Computed values

barium sulfate (BaSO4) (Pnma, #62) / r²SCAN+D3 (remark: of the electrons alone, at long wavelengths) / refractive index n: 1.66 / Δn: 0.0152; vs measured: refractive index 1.648 (baryte, at 589.3 nm, birefringent), size of the birefringence 0.012 (barytes, at 589 nm, gamma minus alpha)
high-temperature monoclinic Bi2MoO6 / HSEsol / theoretical minimum vertical gap between the valence and conduction bands: 3.72 eV
otavite (cadmium carbonate) / PBEsol, Reuss's bound at 300 K, on the crystal relaxed again in that / bulk modulus B_0: 91 GPa; vs measured: bulk modulus 97 GPa
Bi4GeTe7 (P-3m1) / BEEF-vdW / E_form: -0.21 eV atom⁻¹; vs measured: formation enthalpy -231.7 kJ/mol, or -0.2001 eV/atom (powder, 298 K, EMF of concentration cells)